DFT results

When Cd4SSeTe2 (Pmm2) is calculated with HSE03, the theoretical VBM–CBM gap is 1.2 eV.
When the Zn$_{2}$SSe(11$\bar{2}$0) surface (P3m1) (3.9 Å thick film) is calculated with HSE06 hybrid DFT, the theoretical VBM–CBM gap is 4.0 eV.
When an aluminum substitutional on cadmium (AlCd) (site 2 of 4) in Cd$_{4}$SeTe$_{3}$ (Pm) (substitution level 1/16) is calculated with r2SCAN meta-GGA, the ΔE$_{sub}$ is 0.9 eV.
When a slab model of the (111) surface of Pt (~9 Å thick, outermost Pt replaced by Rh) is calculated with GGA-PBE, the magnetic moment per atom is 0.5 Bohr magnetons per atom.
We ran vdW-DF2 on the tetragonal LaNbO$_{4}$(001) surface (5.7 Å thick film) and found that its surface formation energy is 0.9 J/m^2.
When Ti substituting for Sc in ScNi2 (Fd-3m) (1 in 8) is calculated with GGA-PBEsol, the D(E) averaged from about 0.4 eV below to about 0.4 eV above E$_{F}$ is 0.852 states/eV per atom.
When a neutral Ca vacancy in CaHg (Cmmm) (under +1% of biaxial strain in the (110) plane, 32-atom cell, Hg-rich) is calculated with GGA-PBEsol, the defect formation enthalpy ΔH$_{f}$ is 1.0 eV.
When the CaMn$_{5}$S$_{6}$(100) surface (C2/m) (16.6 Å thick film) is calculated with DFT-LDA (remark: not the ground state), the D(E) averaged from about 0.2 eV below to about 0.2 eV above E$_{F}$ is 0.533 states/eV per atom, the spin polarization near the Fermi level is 5.58 % and the max. atomic spin moment m$_{s}$ is 4.334 μ_B.
Measurements on bulk MgSnN2 (alloy, Fm-3m) find a band gap of 2.3 eV. When the MgSnN$_{2}$(11$\bar{2}$0) surface (R3m) (10.1 Å thick film) is calculated with r2SCAN meta-GGA, the theoretical lowest direct band-gap energy E$_{dir}$ is 0.478 eV.
In experiments on SrHfO3 (Pnma), the formation enthalpy is -426.26 kcal/mol (298 K). When SrHfO$_{3}$ (Pnma) is calculated with GGA-PBEsol, the E$_{f}$ is -3.4 eV per atom.
We ran GGA-PBE on Al$_{7}$InN$_{8}$ (P3m1) and found that its density is 3.842 g/cm^3, its average nearest-neighbor distance ⟨d$_{NN}$⟩ is 1.915 angstrom, its unit cell dimension a is 6.365 angstrom, its lattice constant c is 5.121 angstrom, its average distance from In to its 4 nearest neighbors is 2.120 angstrom and its average distance from Al to its 4 nearest neighbors is 1.917 angstrom.
We ran GGA-PBEsol on a slab model of the (100) surface of CaCO (~9 Å thick, outermost C replaced by B) and found that its D(E) averaged from about 0.2 eV below to about 0.2 eV above E$_{F}$ is 0.471 states/eV per atom.
In the lab, MoS2 (2H monolayer, P63/mmc) shows an ionisation energy of 6.02 eV (monolayer, UPS). When a freestanding sheet of 3R-MoS$_{2}$ (N = 4 layers) is calculated with DFT-LDA (remark: doubtful), the VBM depth below vacuum is 5.5 eV.
When W$_{3}$Mo$_{2}$Ge$_{4}$Si$_{6}$ (I4mm) is calculated with rSCAN, the D(E) averaged from about 0.4 eV below to about 0.4 eV above E$_{F}$ is 0.149 states/eV per atom.
When the Y$_{2}$ScAlN$_{4}$(11$\bar{2}$0) surface (R3m) (6.5 Å thick film) is calculated with DFT-LDA, the EA is 2.0 eV.
When MnAs (P63/mmc) is measured, the formation enthalpy is -56.9 kJ/mol (298.15 K). When MnAs (Pnma) is calculated with GGA-PBE (remark: doubtful: it includes the strain energy of another functional's geometry), the E$_{f}$ is -0.3 eV per atom.
Measurements on the (110) surface of GaP (F-43m) find a surface energy of 1.9 J/m² (zinc-blende, (110) face). When the zinc-blende GaP(110) surface (F$\bar{4}$3m) (5.8 Å thick film) is calculated with CHGNet 0.3.0 (machine-learned potential), the surface formation energy is 0.5 J/m^2.
When TiTa$_{2}$NbO$_{8}$ (Imm2) is calculated with GGA-PBEsol, the D(E) averaged from about 0.4 eV below to about 0.4 eV above E$_{F}$ is 0.499 states/eV per atom and the spin polarization near the Fermi level is 10.04 %.
We ran GGA-PBEsol on the PbSi$_{7}$(11$\bar{2}$0) surface (R3m) (9.9 Å thick film) and found that its surface formation energy is 1.2 J/m^2.
We ran MACE-MPA-0 (machine-learned potential) on Ni substituting for Ru in TaRuCo2 (P4/mmm) (1 in 8) and found that its ΔE$_{sub}$ is -0.3 eV.
When undoped ZrO2 (phase not stated) is measured, the band gap is 5.8 eV (indirect). When a bismuth substitutional on zirconium (BiZr) in ZrO$_{2}$ (Ccce) ((110)-oriented, in-plane biaxial strain of +2%, 1 of 8 sites doped) is calculated with r2SCAN meta-GGA, the theoretical largest eigenvalue gap in the neighborhood of the Fermi level is 3.237 eV and the theoretical HOMO-LUMO gap is 0.378 eV.
When a neutral N interstitial in ScGaN2 (P3m1) (36-atom cell) is calculated with r2SCAN meta-GGA, the maximum host-atom displacement Δr$_{max}$ is 0.646 angstrom.
We ran r2SCAN meta-GGA on Mg$_{4}$CdCuO$_{6}$ (P2/m) and found that its max. atomic spin moment m$_{s}$ is 0.630 μ_B.
We ran PBE+D3 on the BaSrBi(100) surface (Imm2) (10.3 Å thick film) (remark: doubtful: it includes the strain energy of another functional's geometry) and found that its surface formation energy is 0.6 J/m^2.
When ZrTiVN$_{3}$ (P3m1) is calculated with GGA-PBEsol, the cell volume per atom is 10 A^3/atom.
When Sc$_{3}$InN$_{4}$ (Pm$\bar{3}$m) is calculated with GGA-PBE, the largest normal-mode wavenumber at the simulation cell's Brillouin-zone center is 518.2 cm^-1 and the mixing energy relative to ScN and InN in the Fm$\bar{3}$m structure is 55.16 meV/atom.
When the (11-20) surface of Al4P2AsSb (R3m) (10.1 Å film) is calculated with r²SCAN+D3(BJ), the VBM depth below vacuum is 5.2 eV.
We ran MACE-MPA-0 (machine-learned potential) on neutral carbon at an interstitial site (C$_{i}$) in MnS (I$\bar{4}$m2) (+2% biaxial (001) strain, 32-atom supercell, Mn-rich conditions) (remark: doubtful: it relaxed to a cell whose proportions differ from the given one's by over 8%) and found that its defect formation enthalpy ΔH$_{f}$ is 3.5 eV.
When a slab model of the (0001) surface of Mg$_{3}$Sn (~10 Å thick, outermost Mg replaced by In) is calculated with GGA-PBE (remark: doubtful), the D(E) averaged from about 0.2 eV below to about 0.2 eV above E$_{F}$ is 0.469 states/eV per atom.
We ran SevenNet-0 (machine-learned potential) on BaTeO$_{4}$ (I4$_{1}$/a) and found that its C44 is 19.94 GPa, its largest normal-mode wavenumber at the simulation cell's Brillouin-zone center is 738.2 cm^-1, its ν$_{VRH}$ is 0.333, its longitudinal sound velocity v$_{l}$ (polycrystalline) is 3.924 km s⁻¹, its speed of sound (shear waves, polycrystal) is 1.964 km s⁻¹ and its Debye temperature Θ$_{D}$ from the average sound velocity is 250.5 K.
When β-brass (CuZn) (Pm$\bar{3}$m) is calculated with optB88-vdW, the D(E) averaged from about 0.2 eV below to about 0.2 eV above E$_{F}$ is 0.244 states/eV per atom and the mean carrier speed at the Fermi energy is 13.80 10⁵ m/s.
When BN (Fmm2) is calculated with rev-vdW-DF2, the electron effective mass is 0.47 m0.